First-principles data

Task: estimate the DFT-LDA result for Ag2MnCr2S6 (C2/m).
Answer: maximum local spin moment 3.086 μ_B

Q: What does PET-MAD-S 1.6 (machine-learned potential) give for phosphorus at the sulfur position (next to 2 Hg and 2 Zn) in Zn5HgS3Se3 (Pm, #6) (1 in 6)?
A: The substitution energy E_sub is 1.61 eV.

Q: What does HSE06 hybrid DFT give for the (100) surface of Ga2BN3 (Imm2) (8.8 Å film)?
A: The calculated energy band gap is 3.18 eV.

Task: estimate the HISS result for NbRuCu (I4mm).
Answer: calculated energy band gap 0.00 eV

Q: What does GGA-PBEsol give for a neutral vacant silicon site in SnCdSiO5 (C2/c, #15) (48-atom cell)?
A: The calculated occupied-unoccupied gap is 0.111 eV.

Task: estimate the r2SCAN meta-GGA result for the (100) surface of TaCoNi2 (I-4m2) (5.4 Å film).
Answer: ⟨dNN⟩ 2.475 Å, distance between the top and bottom atomic planes of the slab 3.603 Å and min. internuclear distance 2.431 Å

Task: estimate the HSE06 hybrid DFT result for the (11-20) surface of Al2NiSr (R-3m, #166) (12.5 Å film).
Answer: WF 3.51 eV

Q: What does DFT-LDA give for the (100) surface of InAg3 (Pmmn, #59) (4.7 Å film)?
A: The D(E) averaged from about 0.2 eV below to about 0.2 eV above EF is 0.446 states/eV per atom.

Q: What does r2SCAN meta-GGA give for platinum at the nickel position in InNiZrLi (F-43m, #216) (1 in 8)?
A: The unit-cell parameter a is 6.341 Å, the avg. dopant–NN distance (8 neighbors) is 2.803 Å and the volume change per atom is 1.285 %.

Q: What does HSE06 hybrid DFT give for an ultrathin sheet of PtTeCl2 (P-1, #2) (1 layer)?
A: The ionization energy is 7.58 eV.

Task: estimate the SOGGA result for InZn3Ba6Ge4 (C2, #5) (remark: doubtful: it includes the strain energy of another functional's geometry).
Answer: mixing energy relative to Ba3Zn2Ge2 and Ba3In2Ge2 in the Immm structure 5.337 meV per atom

Q: What does GGA-PBEsol give for TiWTa2C4 (I-4m2, #119)?
A: The heat of formation is -0.59 eV atom⁻¹.

Q: What does r2SCAN meta-GGA give for neutral copper on the aluminum site (next to 8 Al, 1 Mo and 3 Ta) in Al8CuMoTa (Cm, #8) (33-atom cell, from the pure elements)?
A: The defect formation enthalpy ΔHf is 0.56 eV.

Q: What does r2SCAN meta-GGA give for VTaO5 (P4/n, #85)?
A: The absorption edge at α = 10 μm⁻¹ is 3.379 eV, the R(589 nm) is 18.61 %, the n at 589 nm is 2.518, the optical constant k at λ = 589 nm is 0.000, the n at 193 nm is 1.913 and the optical constant k at λ = 193 nm is 1.340.

Q: What does r2SCAN meta-GGA give for the (11-20) surface of Hf4GaAsN2 (P-6m2) (4.9 Å film)?
A: The D(E) averaged from about 0.2 eV below to about 0.2 eV above EF is 0.482 states/eV per atom.

Task: estimate the r2SCAN-L result for a neutral vacant gold site (4-fold site) in AlGaAu2Y (P4/nmm, #129) (30-atom cell, from the pure elements) (remark: doubtful: it includes the strain energy of another functional's geometry).
Answer: defect formation enthalpy ΔHf 0.89 eV

Q: What does HSE06 hybrid DFT give for Co2MoSi3 (R3m)?
A: The calculated lowest direct bandgap is 1.462 eV.

Q: What does r2SCAN meta-GGA give for the (11-20) surface of TaNiCu (P-6m2) (8.3 Å film)?
A: The ⟨dNN⟩ is 2.472 Å, the distance between the top and bottom atomic planes of the slab is 6.498 Å and the min. internuclear distance is 2.357 Å.

Q: What does r2SCAN meta-GGA give for CoIn2 (I4/mcm) (remark: doubtful)?
A: The volume is 19.2 Å3/atom.
Experimentally, CoIn2 (Fddd) has a volume of 18.46 Å³/atom (diffraction).

Q: What does GGA-PBEsol give for Au substituting for Pd in Pt9Pd2Sb (P4/mmm) (1 in 8)?
A: The substitution energy E_sub is 0.31 eV.

Task: estimate the HSE06+D3 result for Sn3ZrSe8 (P2/m, #10).
Answer: calculated lowest direct bandgap 1.286 eV

Task: estimate the HSE06 hybrid DFT result for the (10-11) surface of Ti2N (P-31m, #162) (9.7 Å film).
Answer: D(E) averaged from about 0.2 eV below to about 0.2 eV above EF 0.519 states/eV per atom

Q: What does HSE06 hybrid DFT give for L12 Ni3Mn (Pm-3m, #221)?
A: The D(E) averaged from about 0.4 eV below to about 0.4 eV above EF is 0.367 states/eV per atom, the spin polarisation near the Fermi level is -39.71 % and the maximum local spin moment is 3.944 μ_B.
When it is measured, the ordered moment is 3.18 μB (for Mn, ordered alloy, average Mn moment).

Q: What does HSE06 hybrid DFT give for the (110) surface of NiPd2Pt3Co4 (P4/mmm, #123) (7.5 Å film)?
A: The WF is 4.64 eV.